* Ni2GaBi in Pmn21, (100) surface, 6.1 Å film: DFT (LDA) (remark: doubtful: it includes the strain energy of another functional's geometry) specific surface energy 1.31 J m-2
* C in Fd-3m, (110) surface, 3.8 Å film, hydrogen-capped: HSE06@PBE calculated bandgap 3.58 eV [measured: bulk C (diamond, Fd-3m): band gap = 5.5 eV]
* ScInN2 in C2/m, #12: PET-OMat-S+D3(BJ) (machine-learned potential) enthalpy of formation -0.98 eV/atom
* MgScAlO4 in R3m, #160, (11-20) face, 6.5 Å film: revPBE VBM depth below vacuum 5.57 eV
* Ga2Al3Sb5 in C2, (100) surface, 9.7 Å film: DFT-PBEsol average distance from each atom to its closest neighbor 2.682 angstrom, film thickness (nucleus to nucleus) 8.439 angstrom, shortest nearest-neighbor distance 2.640 angstrom
* In5P4As in Imm2, #44, (100) face, 4.2 Å film: SevenNet-0 (machine-learned potential) specific surface energy 0.45 J m-2
* Ag2CuSn in P21/m, #11, (100) face, 9.8 Å film: r2SCAN+SOC (remark: doubtful: it includes the strain energy of another functional's geometry) specific surface energy 0.67 J m-2
* AlB2-type YB2 in P6/mmm, C substituting for B, 25% C: PW91 electronic density of states near the Fermi level (within about 0.4 eV) 0.252 states/eV per atom
* cubic Laves phase YAl2, Sn_Al defect, 1 in 16: DFT (r2SCAN) electronic density of states near the Fermi level (within about 0.4 eV) 0.420 states/eV per atom
* MgZn5O6 in P3m1, #156: PBE0 calculated largest energy gap near the Fermi level 3.471 eV, calculated gap between the highest occupied and lowest unoccupied levels 3.471 eV
* GeBi2S2Te2 in R-3m, (10-11) surface, 3.5 Å film: DFT (r2SCAN) (remark: doubtful: it includes the strain energy of another functional's geometry) specific surface energy 0.27 J m-2
* Pt3Pd2 in C2/m, #12, (100) face, 8.0 Å film: vdW-DF-C09 electronic density of states near the Fermi level (within about 0.2 eV) 1.706 states/eV per atom
* Sc2GaAlSe6 in R3, #146: DFT-PBEsol harmonic mean of the directional hole effective masses 0.690 m_e
* YCo2Ge2 in I4/mmm, #139, (100) face, 3.9 Å film: DFT-PBEsol electronic density of states near the Fermi level (within about 0.2 eV) 0.960 states/eV per atom
* Li3Zn2SbO6 in C2/m, #12, (010) face, 9.0 Å film: DFT (LDA) electron affinity χ 3.47 eV
* orthorhombic GeSe, 2D sheet, 2 layers: DFT (LDA) VBM depth below vacuum 4.78 eV [measured: GeSe (orthorhombic layered, Pnma): ionisation energy = 5.48 eV (XPS)]
* SiC in P-6m2: LAK (remark: doubtful: it includes the strain energy of another functional's geometry) enthalpy of formation 0.18 eV/atom [measured: SiC (cubic, beta, F-43m): formation enthalpy = -65.3 kJ/mol (298.15 K)]
* WSeTe in Pm: HSE06@PBE calculated largest energy gap near the Fermi level 1.208 eV, calculated gap between the highest occupied and lowest unoccupied levels 1.208 eV
* TaW2N3 in P-6m2, #187, v_N (q = 0) defect (next to 6 W), 24-atom cell: optB88-vdW electronic density of states near the Fermi level (within about 0.4 eV) 0.296 states/eV per atom
* Ge4H, 2D sheet: hybrid DFT (HSE06) calculated E_g (direct) 0.761 eV
* Ru2CoNi3Al6 in Cmmm, #65, (010) face, 12.5 Å film: DFT-PBEsol calculated bandgap 0.00 eV
* CsSnICl2 in P4/mmm: DFT (r2SCAN) enthalpy of formation -1.45 eV/atom
* Al2TeSe, 2D sheet: DFT (LDA) VBM depth below vacuum 5.74 eV
* TiNbRu4Al2 in R-3m: PET-OMat-S (machine-learned potential) lowest zone-center optical phonon frequency (negative if imaginary) 129.2 cm⁻¹